Computed values

optB88-vdW predicts that Ba3BiAs4 in Immm (+0.75% uniaxial strain along [001]) has an atomic volume of 35 A^3/atom.

r²SCAN+SOC gives Cr2Se2ClI in Pmm2 (+3% biaxial strain in the (001) plane) a largest local spin magnetic moment μ_spin of 3.201 μ_B and a maximum on-site orbital magnetic moment (absolute value) of 0.019 μ_B.

DFT-r2SCAN gives tetragonal TiBaO3 (remark: without LO-TO splitting) a highest-frequency Γ mode without LO–TO splitting of 553 cm-1. When it is measured, the highest zone-centre phonon is 519 cm⁻¹ (polycrystal, Raman).

DFT-HSE06 predicts that Ni2Cu2Al3 in I4mm (+1.2% biaxial strain in the (001) plane) has a theoretical energy band gap of 0.0 eV.

evGW0@r²SCAN gives Sb7O5F11 in C2 (at 2.5 GPa) a theoretical energy band gap of 5.7 eV.

rSCAN gives IrMnMoGe in F-43m (remark: doubtful) an atomic volume of 14 A^3/atom.

DFT (LDA) gives ordered Ga0.5Al0.5As in P3m1 (on the lattice of GaAlP2) (remark: doubtful) an effective mass of electrons of 0.14 m₀.

HSE06+D3 predicts that SiSe2 in P-3m1 (-3% uniaxial strain along [11-20]) has a theoretical lowest direct bandgap of 1.895 eV, an energy difference ΔE with respect to the unstrained lattice of 10.79 meV atom⁻¹ and a uniaxial tensile stress (negative in compression) of -5.536 GPa.

GFN1-xTB (tight binding) gives CaGa4O7 in C2/c an atomic volume of 13 A^3/atom. In the lab, it shows a volume of 13.36 Å³/atom (diffraction).

optPBE-vdW predicts that Fe2Sc7Te2 in Imm2 (remark: doubtful: it includes the strain energy of another functional's geometry) has a formation energy per atom of -0.5 eV per atom.

MACE-MPA-0 (machine-learned potential) predicts that cubic ScF3 (-3% uniaxial strain along [110], other dimensions held) has an energy difference ΔE with respect to the unstrained lattice of 6.580 meV atom⁻¹ and a uniaxial tensile stress (negative in compression) of -4.219 GPa.

rVV10 gives ZrICl in P1 (P1 order) an atomic volume of 29 A^3/atom.

DFT-PBEsol gives ordered LaGe0.25Si0.75 in Pmm2 (-1.5% biaxial strain in the (001) plane) a mean density of states in a window of roughly ±0.2 eV centred on EF of 0.865 states/eV per atom, an energy difference ΔE with respect to the unstrained lattice of 5.082 meV atom⁻¹ and an average in-plane stress (σxx + σyy)/2 (tensile > 0) of -2.232 GPa.

MACE-MPA-0 (machine-learned potential) predicts that CuPdSrAsSb in P4/nmm has a formation energy per atom of -0.6 eV per atom.

DFT-PBEsol gives NbGaBa2O6 in Fm-3m a formation energy per atom of -2.8 eV per atom.

DFT-PBEsol predicts that ordered Cs0.5Rb0.5Ag3Te2 in C2/m (+0.8% uniaxial strain along [001]) has an atomic volume of 36 A^3/atom.

DFT-PBEsol gives Sr2CdPd4Sb3 in P-4m2 (remark: doubtful) a mean density of states in a window of roughly ±0.2 eV centred on EF of 0.418 states/eV per atom.

DFT-r2SCAN gives PdCo2Si2 in P3m1 a mean density of states in a window of roughly ±0.2 eV centred on EF of 0.584 states/eV per atom, a spin polarisation of the electronic states near the Fermi level of -35.93 % and a largest local spin magnetic moment μ_spin of 2.143 μ_B.

DFT-HSE06 predicts that ZrAu3NaTe4 in P-42m (remark: doubtful: it includes the strain energy of another functional's geometry) has a total energy with respect to the P-43m-ordered phase of 130.5 meV atom⁻¹.

rVV10 gives C7H3F2N in P2_1/m (remark: doubtful) a directionally averaged hole effective mass (harmonic mean) of 3.041 m₀.

DFT-PBEsol predicts that ordered Sr2.5Ca0.5Li2 in P4/mmm (on the lattice of Sr5CaMg4) has a mean density of states in a window of roughly ±0.2 eV centred on EF of 1.031 states/eV per atom.

DFT (LDA) predicts that OsBe4Ge in F-43m (on the lattice of Be4FeGe) has a mean density of states in a window of roughly ±0.2 eV centred on EF of 0.124 states/eV per atom.

DFT-r2SCAN predicts that B19 VPt in Pmma (at 2.5 GPa) has a longest V–X distance (X = first-shell neighbor) of 2.773 Å and a relative volume change of -0.941 %.

DFT-r2SCAN gives CdBiAsO5 in P-1 (+1.5% biaxial strain in the (001) plane) an atomic volume of 15 A^3/atom.